First-principles data

Q: What does GFN1-xTB (tight binding) give for rock-salt silicon carbide ((001) in-plane biaxial strain of +3%, no out-of-plane cell relaxation) (remark: without LO-TO splitting)?
A: The highest optical phonon frequency at Γ is 336 cm⁻¹.
As measured, unstrained SiC (3-layer polytype, F-43m) has a highest zone-centre phonon of 795 cm⁻¹ (Raman).

Task: estimate the r2SCAN+rVV10 result for trigonal tellurium [P3_221] ((0001) biaxial strain, ε = -2.25%) (remark: without LO-TO splitting).
Answer: highest optical phonon frequency at Γ 133 cm⁻¹
When unstrained Te (crystalline tellurium (helical chains), P3121) is measured, the highest zone-centre phonon is 144 cm⁻¹ (Raman spectroscopy).

Task: estimate the PW91 result for a sheet of SnSe (tin monoselenide) (remark: without LO-TO splitting).
Answer: highest optical phonon frequency at Γ 195 cm⁻¹

Q: What does GFN1-xTB (tight binding) give for trigonal GaInPAs [P3m1] ((0001) in-plane biaxial strain of +2.4%, no out-of-plane cell relaxation) (remark: without LO-TO splitting)?
A: The highest optical phonon frequency at Γ is 304 cm⁻¹.

Task: estimate the RPBE result for rock-salt RbCl [Fm-3m] (remark: without LO-TO splitting).
Answer: highest optical phonon frequency at Γ 84 cm⁻¹
Experiment gives RbCl (Fm-3m) a highest zone-centre phonon of 118 cm⁻¹ (film, far-infrared transmission).

Q: What does CHGNet 0.3.0 (machine-learned potential) give for hexagonal ZrN (zirconium nitride) [P6_3/mmc] ((0001) biaxial strain, ε = -1.5%) (remark: without LO-TO splitting)?
A: The highest optical phonon frequency at Γ is 486 cm⁻¹.

Task: estimate the r²SCAN result for monoclinic PtP2 (platinum diphosphide) [C2/c] (remark: without LO-TO splitting).
Answer: highest optical phonon frequency at Γ 486 cm⁻¹

Task: estimate the PET-OMat-S+D3(BJ) (machine-learned potential) result for trigonal Sn3TiS7Se [P3m1] (remark: without LO-TO splitting).
Answer: highest optical phonon frequency at Γ 365 cm⁻¹

Task: estimate the PET-OMat-S (machine-learned potential) result for monoclinic AlTi2N3 [C2/m] (remark: without LO-TO splitting).
Answer: highest optical phonon frequency at Γ 640 cm⁻¹

Task: estimate the PET-OMAD-S (machine-learned potential) result for Ga5P2As2Sb [I-4m2] (remark: without LO-TO splitting).
Answer: highest optical phonon frequency at Γ 341 cm⁻¹

Q: What does PET-OMat-S (machine-learned potential) give for hexagonal MnBi (manganese bismuth) [P6_3/mmc] (remark: without LO-TO splitting)?
A: The highest optical phonon frequency at Γ is 197 cm⁻¹.

Task: estimate the PET-OMat-S+D3(BJ) (machine-learned potential) result for trigonal GaIn3Se4 [P3m1] ((0001) biaxial strain, ε = -1%) (remark: without LO-TO splitting).
Answer: highest optical phonon frequency at Γ 258 cm⁻¹

Task: estimate the rigid-ion Morse (force field) result for monoclinic SnGeO4 [P2_1/c] (remark: without LO-TO splitting).
Answer: highest optical phonon frequency at Γ 858 cm⁻¹

Task: estimate the rVV10 result for trigonal Al4TeSeS2 [P3m1] (under an applied pressure of 6 GPa) (remark: without LO-TO splitting).
Answer: highest optical phonon frequency at Γ 485 cm⁻¹

Q: What does SevenNet-0 (machine-learned potential) give for trigonal Pb3SiGe4 [P3m1] (remark: without LO-TO splitting)?
A: The highest optical phonon frequency at Γ is 336 cm⁻¹.

Task: estimate the GGA-PBEsol result for trigonal KCsBr2 [P-3m1] ((0001) biaxial strain, ε = -0.75%) (remark: without LO-TO splitting).
Answer: highest optical phonon frequency at Γ 126 cm⁻¹

Q: What does optB88-vdW give for zinc-blende SnGe (remark: without LO-TO splitting)?
A: The highest optical phonon frequency at Γ is 218 cm⁻¹.

Task: estimate the PET-OMAD-S (machine-learned potential) result for monoclinic ZnPdBaAs2 [C2/m] (remark: without LO-TO splitting).
Answer: highest optical phonon frequency at Γ 194 cm⁻¹

Task: estimate the MEAM (force field) result for B2 cobalt aluminide (+1.5% [001] uniaxial strain) (remark: without LO-TO splitting).
Answer: highest optical phonon frequency at Γ 303 cm⁻¹

Task: estimate the PET-OMat-S (machine-learned potential) result for cubic Co2NiTe4 [Fd-3m] (remark: without LO-TO splitting).
Answer: highest optical phonon frequency at Γ 234 cm⁻¹

Q: What does CHGNet 0.3.0 (machine-learned potential) give for cubic Al3GaN4 [P-43m] (under an applied pressure of 8 GPa) (remark: without LO-TO splitting)?
A: The highest optical phonon frequency at Γ is 669 cm⁻¹.

Q: What does PET-MAD-S 1.6 (machine-learned potential) give for rhombohedral V3Ta4C7 [R-3m] (remark: without LO-TO splitting)?
A: The highest optical phonon frequency at Γ is 664 cm⁻¹.

Task: estimate the optB88-vdW result for rock-salt lanthanum arsenide [Fm-3m] (+1.5% [110] uniaxial strain) (remark: without LO-TO splitting).
Answer: highest optical phonon frequency at Γ 133 cm⁻¹

Q: What does MACE-MPA-0 (machine-learned potential) give for orthorhombic Ti7ZrSi8 [Pmmm] (remark: without LO-TO splitting)?
A: The highest optical phonon frequency at Γ is 382 cm⁻¹.

Q: What does r²SCAN give for PbZnSeTe [R3m] (remark: without LO-TO splitting)?
A: The highest optical phonon frequency at Γ is 185 cm⁻¹.

Q: What does r2SCAN+D3(BJ)-ATM give for sulvanite-type copper tantalum sulfide (remark: without LO-TO splitting)?
A: The highest optical phonon frequency at Γ is 420 cm⁻¹.
In experiments on Cu3TaS4 (P-43m), the highest zone-centre phonon is 413 cm⁻¹ (nanostructure, Raman).

Q: What does PBE+D3(BJ) give for LiI [Fm-3m] (remark: without LO-TO splitting)?
A: The highest optical phonon frequency at Γ is 167 cm⁻¹.
As measured, LiI (Fm-3m) has a highest zone-centre phonon of 144 cm⁻¹ (film, far-infrared transmission).

Task: estimate the GGA-PBEsol result for tetragonal HgCdS2 [P-4m2] (remark: without LO-TO splitting).
Answer: highest optical phonon frequency at Γ 280 cm⁻¹

Q: What does GGA-PBEsol give for Na6SbBi [P-6m2] (+2% uniaxial strain along [0001], other dimensions held) (remark: without LO-TO splitting)?
A: The highest optical phonon frequency at Γ is 188 cm⁻¹.

Task: estimate the GGA-PBEsol result for GaSb (gallium antimonide) (uniaxial ε_[111] = +3%, ε⊥ = 0) (remark: without LO-TO splitting).
Answer: highest optical phonon frequency at Γ 212 cm⁻¹
Experiment gives GaSb (F-43m) a highest zone-centre phonon of 226 cm⁻¹ (by Raman scattering, on a bulk sample).

Task: estimate the rigid-ion Morse (force field) result for tetragonal ZrTiO4 (zirconium titanate) [I-4m2] (remark: without LO-TO splitting).
Answer: highest optical phonon frequency at Γ 939 cm⁻¹
Experiment gives ZrTiO4 (zirconium titanate, Zr/Ti disordered, Pbcn) a highest zone-centre phonon of 790 cm⁻¹ (powder, Raman spectroscopy).

Q: What does GGA-PBE give for monoclinic SnGeSi4N8 [Pm] (remark: without LO-TO splitting)?
A: The highest optical phonon frequency at Γ is 1039 cm⁻¹.